First-principles data

Crystal & Space group & Case & Method & Result & expt. \\
\hline
Pb$_{2}$HfTiO$_{6}$ & #123 & - & PBE & unit-cell parameter a 5.737 Å; unit cell dimension c 4.098 Å; density ρ 9.072 g/cm^3; average nearest-neighbour interatomic distance 2.172 Å & - \\
SnGe$_{5}$Se$_{6}$ & #6 & +0.5% biaxial strain in the (001) plane & PBEsol & unit-cell parameter a 4.050 Å; unit cell dimension b 11.99 Å; unit cell dimension c 5.686 Å; density ρ 5.750 g/cm^3; average nearest-neighbour interatomic distance 2.668 Å; shortest Se–X distance (X in the first shell) 2.636 Å & - \\
NaGaSi$_{2}$O$_{6}$ & #15 & +0.75% uniaxial strain along [010] & PBE & unit-cell parameter a 9.710 Å; unit cell dimension b 8.897 Å; unit cell dimension c 5.339 Å; density ρ 3.709 g/cm^3; average nearest-neighbour interatomic distance 1.742 Å; shortest Ga–X distance (X in the first shell) 1.947 Å & NaGaSi2O6 (clinopyroxene (beta, low-density form), C2/c): a = 9.544, b = 8.685, c = 5.266 Å (single crystal, 110 K, single-crystal XRD, on the paper's own axes) \\
palladium & - & +1% uniaxial strain along [111] & PBEsol & unit-cell parameter a 3.882 Å; density ρ 12.09 g/cm^3; average nearest-neighbour interatomic distance 2.733 Å; shortest Pd–X distance (X in the first shell) 2.733 Å; d$_{max}$ from Pd to its first coordination shell 2.757 Å; avg. transverse strain ε$_{T}$ -0.324 % & unstrained Pd (Fm-3m): a = 3.891 Å; unstrained Pd (cubic, Fm-3m): density 12.02 g/cm³ (293 K) \\